Compound  Symmetry  Case  Method  Remark  Work function [eV]  measured
YAuSi(001) slab  Pnma, orthorhombic  film thickness 11.6 Å  r²SCAN  -  3.1  -
carbon  P6/mmm, hexagonal  two-dimensional (2D) nanosheet, 1 ML  HSE06  doubtful  4.3  C (graphene, P63/mmc): work function 4.31 eV (monolayer, film, 300 K, scanning Kelvin probe microscopy with gold-calibrated tip)
TaRh3  -  (111) film, about 11 Å thick, with Co for the outermost Rh  HSE06  -  4.5  -
Ni2GaP  -  (010) film, about 8 Å thick (on the ordered crystal's own axes), with As for the outermost P  HISS+SOC  -  5.0  -
Sc5As4Se  Immm  (010) surface, 5.4 Å film  HSE06  -  3.5  -
Ti2Nb3Ru5(100) slab  C2/m, monoclinic  film thickness 12.9 Å  HSE06  -  4.1  -
ditantalum carbide(10-10) slab  P-31m, trigonal  film thickness 12.4 Å  HSE06  -  3.4  -
TiWCr2N2(110) slab  P4mm, tetragonal  film thickness 6.2 Å  LDA  -  4.4  -
Fe6SiGe2(10-10) slab  P-62m, hexagonal  film thickness 22.3 Å  HSE06  -  4.5  -
V3Mo3Si2  R32  (10-10) surface, 5.8 Å film  HSE06  -  4.2  -
Rb2NiAs2(100) slab  Cmcm, orthorhombic  film thickness 10.2 Å  BEEF-vdW  -  3.0  -
TaMnGe(10-10) slab  P-62m, hexagonal  film thickness 11.1 Å  HSE12s  doubtful  4.3  -
In3Se4  -  substitutional Pb on the In site (6-fold site) in a sheet, site fraction 1/12  r2SCAN+rVV10  -  5.1  -
Pt2Pd7(11-20) slab  P-31m, trigonal  film thickness 7.1 Å  HISS  -  5.2  -
YCu4Zn2(100) slab  I4/mmm, tetragonal  film thickness 6.4 Å  r²SCAN  -  4.2  -
BaAu2InBi(100) slab  I-4m2, tetragonal  film thickness 4.7 Å  r²SCAN  -  3.4  -